Calculated properties

With MACE-MPA-0+D3(BJ) (machine-learned potential), we obtain for Te2Se [P63mc] (-1.5% uniaxial strain along [0001]) (remark: doubtful: it relaxed to a cell whose proportions differ from the given one's by over 8%) an atomic volume of 28.5 Å3/atom. With MACE-MPA-0 (machine-learned potential), we obtain for IrAgCu2Al4 [P3m1] (-0.8% uniaxial strain along [0001]) an atomic volume of 15.2 Å3/atom. Calculations on rosiaite (PbSb2O6) (-4.5% (0001) biaxial strain) with DFT-r2SCAN yield an atomic volume of 14.1 Å3/atom. As measured, unstrained PbSb2O6 (P-31m) has a volume of 14.54 Å³/atom (diffraction). Calculations on ordered Ta0.5Nb0.5Mo [Pmmm] (-3% (010) biaxial strain) with DFT-r2SCAN yield an atomic volume of 16.2 Å3/atom. Calculations on SnS2 [Fd-3m] with DFT-r2SCAN yield an atomic volume of 23.7 Å3/atom. With DFT-PBEsol, we obtain for MnRh [Pm-3m] an atomic volume of 13.3 Å3/atom. Experiment gives it a volume of 14.10 Å³/atom (diffraction). Calculations on IrTiSi [Pnma] (+1% [001] uniaxial strain) with DFT-r2SCAN yield an atomic volume of 14.6 Å3/atom. Calculations on InMoMg2O6 [R3] (-1% (0001) biaxial strain) with DFT-r2SCAN yield an atomic volume of 10.9 Å3/atom. With DFT-PBEsol, we obtain for L10 FeNi (+1.5% [100] uniaxial strain) (remark: not the ground state) an atomic volume of 10.7 Å3/atom. Measurements on unstrained FeNi (P4/mmm) find a volume of 11.49 Å³/atom (diffraction). Calculations on AgNiPd6 [P4/mmm] (+0.5% [001] uniaxial strain) with DFT-PBEsol yield an atomic volume of 14.3 Å3/atom. With DFT (LDA), we obtain for C4H3F2N [Pbca] (under an applied pressure of 2 GPa) an atomic volume of 8.5 Å3/atom. As measured, C4H3F2N (Pbca) at ambient pressure has a volume of 10.40 Å³/atom (120 K, diffraction). Calculations on hexagonal Gd2O3 [P-3m1] (-0.8% biaxial strain in the (11-20) plane) with DFT-PBEsol yield an atomic volume of 13.8 Å3/atom. In experiments on unstrained Gd2O3 (Ia-3), the volume is 15.70 Å³/atom (diffraction). Calculations on TiO2 [P6_222] (starting from the P3221 structure) with DFT-r2SCAN yield an atomic volume of 19.8 Å3/atom. Experimentally, TiO2 (P42/mnm) has a volume of 10.41 Å³/atom (diffraction). With MACE-MPA-0 (machine-learned potential), we obtain for delta-NbN an atomic volume of 11.0 Å3/atom. As measured, it has a volume of 10.50 Å³/atom (diffraction). With r2SCAN+D4, we obtain for C24H12B2N4S4 [P-1] an atomic volume of 12.3 Å3/atom. In the lab, it shows a volume of 12.53 Å³/atom (173 K, diffraction). Calculations on AgIr3Ti8 [P4/mmm] with PET-OMat-S (machine-learned potential) yield an atomic volume of 16.0 Å3/atom. Calculations on AlRu2Nb [P4/mmm] (P4/mmm atomic arrangement with 33% mixed pairs) with DFT-r2SCAN yield an atomic volume of 14.6 Å3/atom. In the lab, AlRu2Nb (Fm-3m) shows a volume of 14.43 Å³/atom (diffraction). Calculations on CuLiSO4 [I-4] with PBEsol+D3(BJ) yield an atomic volume of 11.6 Å3/atom. Calculations on InScS2 [P6_3/mmc] with PET-OMAD-S (machine-learned potential) yield an atomic volume of 21.4 Å3/atom. With DFT-r2SCAN, we obtain for defect chalcopyrite Ga2MnSe4 (+1% [001] uniaxial strain) an atomic volume of 25.2 Å3/atom. Experimentally, unstrained Ga2MnSe4 (I-4) has a volume of 24.76 Å³/atom (diffraction). Calculations on ordered Cs0.5K0.5IO3 [Pm] (-0.75% (001) biaxial strain) with DFT-HSE06 yield an atomic volume of 19.4 Å3/atom. Calculations on rock salt TaC with DFT-PBEsol yield an atomic volume of 10.9 Å3/atom. In the lab, it shows a volume of 11.04 Å³/atom (diffraction). Calculations on AuAgCu8 [P2/m] with PET-OMat-S (machine-learned potential) yield an atomic volume of 13.3 Å3/atom. Calculations on ordered PbCdS0.5Se1.5 [Cm] (under an applied pressure of 3 GPa) with DFT-PBEsol yield an atomic volume of 23.4 Å3/atom.